Benchmark for (H3O)2SO4·6H2O (Cc)

### Volume
| source | value | notes |
|---|---|---|
| r2SCAN+rVV10 | 8.86 Å³/atom | calculated |
| expt. | 9.64 Å³/atom | diffraction |